Simulation summary

1. bromine (space group I4̄3m): rev-vdW-DF2 volume 54.3 Å³ per atom [measured: Br (Cmce): volume 32.25 Å³/atom (80 K, diffraction)]
2. Cu₂SrO₂ (space group I4₁/amd), +1.5% uniaxial strain along [110]: rigid-ion Morse (force field) (remark: doubtful: it relaxed to a cell whose proportions differ from the given one's by over 8%) volume 13.7 Å³ per atom